First-principles data

We ran r2SCAN+rVV10 on TiSn2O4 (space group P21/c) (no spin) and found that its calculated least direct gap is 1.42 eV. When TiSn2O4 (P42/mbc) is measured, the band gap is 1.5 eV (powder, surface photovoltage spectroscopy).
When Li4MgMnN4 (space group I-42m) is calculated with r2SCANh, the calculated least direct gap is 1.36 eV, the density is 2.83 g/cm³ and the energy above competing phases is 268 meV/atom.
When AlVO3 (space group R3c) is calculated with r2SCAN+U, the calculated least direct gap is 1.42 eV.
We ran HSE06 on BeCoS2 (space group R3m) and found that its calculated least direct gap is 2.51 eV.
We ran r2SCANh on Sr9Ga20O34Cl10 (space group P-3) and found that its calculated least direct gap is 4.29 eV, its calculated band gap with spin-orbit coupling is 4.04 eV, its density is 4.64 g/cm³ and its energy above competing phases is 35 meV/atom.
We ran HSE06 on P4O9 (space group P21/m) and found that its calculated least direct gap is 6.62 eV.
We ran HSE06 on Li2TcI6 (space group P-31m) and found that its calculated least direct gap is 1.36 eV.
We ran r2SCAN on Ni2Mn3O8 (space group C2/m) and found that its calculated least direct gap is 1.48 eV.
When InTi3N5 (space group P-1) is calculated with r2SCAN, the calculated least direct gap is 1.08 eV.
We ran HSE06 on Na2TeO3 (space group P21/c) and found that its calculated least direct gap is 4.60 eV, its density is 4.19 g/cm³ and its energy above competing phases is -61 meV/atom.
We ran r2SCAN on Ca3Ga3As4 (space group C2/m) and found that its calculated least direct gap is 0.60 eV.
When Zr2Sn4Ta2O13 (space group P1) is calculated with HSE06, the calculated least direct gap is 2.63 eV.